MgHgS2 (space group No. 115) / DFT-LDA / ΔH_f: -0.90 eV/atom
ZnMg3S3Se (space group No. 160) / GGA-PBEsol / mean atomic volume: 22.5 Å3/atom
Nb2VAlN2 (space group No. 44) / r²SCAN / ρ: 6.447 g/cm³ / mean distance to the closest neighbouring atom: 2.004 Å / unit-cell edge length a: 4.099 Å / lattice constant b: 4.351 Å / lattice constant c: 8.427 Å / Nb-site bond length averaged over the 3 nearest neighbours: 2.124 Å
SrPt2B2N (space group No. 139), pressure: 5 GPa / PET-OMat-S (machine-learned potential) (remark: without LO-TO splitting) / highest-frequency Γ mode without LO–TO splitting: 1299 cm^-1
Sn2Ge5Si (space group No. 156), [0001] axis strained uniaxially by +3% / optPBE-vdW / total energy per atom referenced to zero strain: 7.952 meV atom⁻¹ / uniaxial stress (tension positive): 3.156 GPa
CGe2Pb5 (space group I-42m) / GGA-PBEsol / density of states within about 0.4 eV of the Fermi energy: 0.280 states/eV per atom / highest Gamma-point phonon wavenumber of the calculated cell: 446.3 cm^-1
Au2Br3Cl (space group No. 6), pressure: 2 GPa / r2SCAN+D3(BJ) / longest Br bond length in the first coordination shell: 2.554 Å / relative volume change: -9.315 %
MoN (space group P63/mmc), at 3 GPa / HSE / calculated E_gap: 0.00 eV; vs measured: MoN (hexagonal, ordered, P63mc) at ambient pressure: band gap = 0 eV (a metal, no gap)
NaLa2TaS6 (space group R3) / GGA-PBEsol / mean electronic dielectric constant ε_∞: 7.805 / mean long-wavelength refractive index: 2.794 / optical birefringence (extraordinary minus ordinary): 0.021
BaSr5Si2O10 (space group No. 42) / HSE (remark: doubtful: it includes the strain energy of another functional's geometry) / mixing energy relative to Ba3SiO5 and Sr3SiO5 in the I4/mcm structure: 20.62 meV atom⁻¹
Ca3STe2 (space group I4/mmm) / r²SCAN / lowest ω_opt(Γ) (< 0 if imaginary): 55.81 cm^-1
LiCaRuGa3 (space group R3m) / PET-OMat-S (machine-learned potential) / mean atomic volume: 18.0 Å3/atom
HgHfO3 (space group No. 167) / r2SCAN+rVV10 / mean atomic volume: 12.9 Å3/atom
SiO2 (space group I-42d) / GGA-PBEsol / mean atomic volume: 15.2 Å3/atom; vs measured: SiO2 (P3121): volume = 12.56 Å³/atom (diffraction)
Ba3Sc2Cu2O5S2 (space group No. 139) / GAM / m_e*: 0.49 m_0
GaSeH (space group No. 1) / G0W0+BSE / real part of the complex refractive index at 589 nm with excitonic effects: 2.486
W3V2C5 (space group No. 187) / SevenNet-0 (machine-learned potential) / mean atomic volume: 10.1 Å3/atom
Ba2LaRuO6 (space group No. 148), under biaxial strain of +1.5% in the (0001) plane / SevenNet-0 (machine-learned potential) (remark: not the ground state) / total energy per atom referenced to zero strain: 3.608 meV atom⁻¹ / half-trace of the in-plane stress tensor (compression negative): 2.423 GPa
GaAlPAs (space group No. 160) / HLE16 / calculated E_g (direct): 1.761 eV
TlNbO3 (space group No. 99) / HSE / unit-cell edge length a: 3.804 Å / lattice constant c: 5.723 Å / ρ: 6.922 g/cm³ / mean distance to the closest neighbouring atom: 2.068 Å
LaPd2Ga (space group No. 166) / r²SCAN / lowest ω_opt(Γ) (< 0 if imaginary): 83.88 cm^-1
Ni2PdO4 (space group Cmmm) / r²SCAN / mean atomic volume: 10.5 Å3/atom
WCrO4 (space group Immm) / GGA-PBEsol (remark: doubtful: the cell's symmetry or starting geometry may have kept it from a lower structure) / unit-cell edge length a: 5.644 Å
ScAu5 (space group No. 216) / DFT-LDA / density of states within about 0.2 eV of the Fermi energy: 0.559 states/eV per atom
BaZnSiGe2 (space group No. 107) / TASK / density of states within about 0.2 eV of the Fermi energy: 0.241 states/eV per atom
SrCu2O2 (space group No. 141) / rigid-ion Morse (force field) (remark: doubtful: it relaxed to a cell whose proportions differ from the given one's by over 8%; without LO-TO splitting) / highest-frequency Γ mode without LO–TO splitting: 674 cm^-1
cubic perovskite BaMoO3, [001] axis strained uniaxially by +1% / LDA (VWN) / density of states within about 0.2 eV of the Fermi energy: 0.381 states/eV per atom
Cd4SnS3Se2 (space group No. 44) / DFT-LDA / density of states within about 0.2 eV of the Fermi energy: 0.138 states/eV per atom
MgCdSn2As4 (space group I-4) / PET-OMat-S (machine-learned potential) (remark: without LO-TO splitting) / highest-frequency Γ mode without LO–TO splitting: 270 cm^-1
CaGaAlS4 (space group No. 125) / PET-OMAD-S (machine-learned potential) / ΔH_f: -1.28 eV/atom
Ga2Te2BrI (space group No. 8), lattice fixed to that of Al2Te2BrI / rVV10 / lowest ω_opt(Γ) (< 0 if imaginary): 32.17 cm^-1
HfRh2Ga (space group No. 139) / GGA-PBEsol (remark: without LO-TO splitting) / highest-frequency Γ mode without LO–TO splitting: 197 cm^-1